First-principles data

HSE06+D3 run on C6H16CoN10O8 (P-1), +1.2% biaxial strain in the (001) plane finished: volume = 8.7 Å³ per atom [experiment: unstrained C6H16CoN10O8 (P-1): volume 8.76 Å³/atom (193 K, diffraction)]
N12-SX run on Pd3Al (Pm-3m) finished: density of states within about 0.2 eV of the Fermi level = 0.512 states/eV per atom, mean Fermi velocity = 6.013 10⁵ m/s
HSE06 run on ordered PbS0.2Te0.8 (R-3m, rhombohedral), (11-20) in-plane biaxial strain of +2.25%, no out-of-plane cell relaxation finished: calculated band gap = 1.06 eV
RPA@r²SCAN run on Ca2Rh (I4/mmm, tetragonal) finished: energy relative to the Fm-3m structure = -67.99 meV/atom